First-principles data

GeBi₃SbTe₇ (P3m1), at 4 GPa; GLLB-SC; hole effective mass (harmonic mean over directions): 0.031 m_0
MgZnSe2 (Cm), -0.8% biaxial strain in the (100) plane; LAK; hole effective mass (harmonic mean over directions): 0.503 m_0
rutile GeO2 (P42/mnm), +4.5% shear strain between [110] and [001]; DFT (PBE); hole effective mass (harmonic mean over directions): 1.346 m_0; ΔE vs. the undeformed cell: 8.009 meV atom⁻¹; shearing stress: 5.845 GPa
MgZn₇O₈ (R3m), biaxially strained by -1.5% in the (101̄0) plane; DFT-LDA; hole effective mass (harmonic mean over directions): 0.446 m_0
Pb₂ZrTiO₆ (PZT 50/50) (P4mm); r2SCAN meta-GGA; hole effective mass (harmonic mean over directions): 0.544 m_0
Ga2AlPAs2 (Imm2); PBE+D4; hole effective mass (harmonic mean over directions): 0.169 m_0
Ga₃P₂As (Imm2), -1.2% [001] uniaxial strain; DFT (PBE); hole effective mass (harmonic mean over directions): 0.153 m_0; ΔE vs. the undeformed cell: 0.942 meV atom⁻¹; uniaxial stress (+ tensile, − compressive): -1.029 GPa
Cs₂BiSbO₄ (P1); PBE+D3; hole effective mass (harmonic mean over directions): 3.465 m_0; total energy with respect to the C2 configuration with 100% unlike-atom pairs: 0.990 meV atom⁻¹
GeC₄Si₃ (P3m1), at 10 GPa; GFN1-xTB (tight binding); hole effective mass (harmonic mean over directions): 0.966 m_0
Ba2ZrPbO6 (Fm-3m), -1% biaxial strain in the (001) plane; r2SCAN+rVV10 (remark: doubtful); hole effective mass (harmonic mean over directions): 1.252 m_0
BaSr₂Ti₂SnO₉ (P3m1), +3% equibiaxial strain in (112̄0), other strain components zero; rSCAN; hole effective mass (harmonic mean over directions): 1.335 m_0
tetragonal zirconia, shear strain of +2.25% between the [110] and [001] directions; GLLB-SC (remark: doubtful); hole effective mass (harmonic mean over directions): 1.736 m_0
Al₂InGa₃As₆ (P31m); DFT (PBEsol); hole effective mass (harmonic mean over directions): 0.112 m_0
Ga₅AlP₆ (P3m1), +0.5% [11̄00] uniaxial strain; DFT-LDA; hole effective mass (harmonic mean over directions): 0.246 m_0
AlSb (aluminum antimonide), ε = +1% along [111], all other strain components zero; PBE+D3(BJ); hole effective mass (harmonic mean over directions): 0.175 m_0; vs experimental value: unstrained AlSb (F-43m): hole mass = 0.4 m_e
Li2Si2O5 (Ccc2); DFT (PBEsol) (remark: doubtful); hole effective mass (harmonic mean over directions): 3.917 m_0
SiSbAsO₇ (P6₃); r2SCAN+rVV10; hole effective mass (harmonic mean over directions): 2.542 m_0
HfSi₃O₈ (C222); PBEsol+U (remark: doubtful); hole effective mass (harmonic mean over directions): 2.381 m_0
NaAlTe2 (I4/mcm); DFT (PBE) (remark: doubtful); hole effective mass (harmonic mean over directions): 0.656 m_0
TiSi₅N₈ (I4̄); GFN1-xTB (tight binding) (remark: doubtful); hole effective mass (harmonic mean over directions): 2.777 m_0
YScAlN₃ (P3m1), +0.8% [11̄00] uniaxial strain; DFT (PBE); hole effective mass (harmonic mean over directions): 0.430 m_0; ΔE vs. the undeformed cell: 0.518 meV atom⁻¹; uniaxial stress (+ tensile, − compressive): 1.918 GPa
BaPbZr₂O₆ (Amm2); DFT-LDA (remark: doubtful); hole effective mass (harmonic mean over directions): 1.387 m_0
half-Heusler titanium cobalt antimonide, at 6 GPa; r2SCAN meta-GGA; hole effective mass (harmonic mean over directions): 0.709 m_0; vs experimental value: TiCoSb (half-Heusler C1b, F-43m) at ambient pressure: hole mass = 1.9 m_e (single crystal, heavy holes, ARPES)
HfGeSi₂O₈ (P3m1), at 4.5 GPa; GLLB-SC; hole effective mass (harmonic mean over directions): 1.954 m_0
Hg₂SO₄ (mercurous sulfate) (P2/c); rev-vdW-DF2; hole effective mass (harmonic mean over directions): 0.498 m_0
MgCd₄O₅ (I4̄); DFT (PBEsol) (remark: doubtful: the gap is so narrow that the bands may be inverted); hole effective mass (harmonic mean over directions): 0.187 m_0
AlInGa₂O₆ (P3̄m1); DFT (PBEsol); hole effective mass (harmonic mean over directions): 1.636 m_0
MgZnO₂ (P3m1); DFT (PBE); hole effective mass (harmonic mean over directions): 0.841 m_0
Zn₂STe (R3m), +1.6% equibiaxial strain in (0001), other strain components zero; GLLB-SC; hole effective mass (harmonic mean over directions): 0.250 m_0
Rb₂Se₃ (Cmc2₁), -0.75% [010] uniaxial strain; vdW-DF-C09; hole effective mass (harmonic mean over directions): 1.246 m_0; ΔE vs. the undeformed cell: 0.132 meV atom⁻¹; uniaxial stress (+ tensile, − compressive): -0.180 GPa
Li3PS4 (I-42m), +2% uniaxial strain along [110], other dimensions held; DFT (PBEsol) (remark: doubtful); hole effective mass (harmonic mean over directions): 1.287 m_0
Li₂TaNbS₆ (R3), biaxially strained by +2% in the (0001) plane; DFT (PBE); hole effective mass (harmonic mean over directions): 0.813 m_0; ΔE vs. the undeformed cell: 4.237 meV atom⁻¹; mean in-plane stress σ_∥ (positive = tensile): 1.793 GPa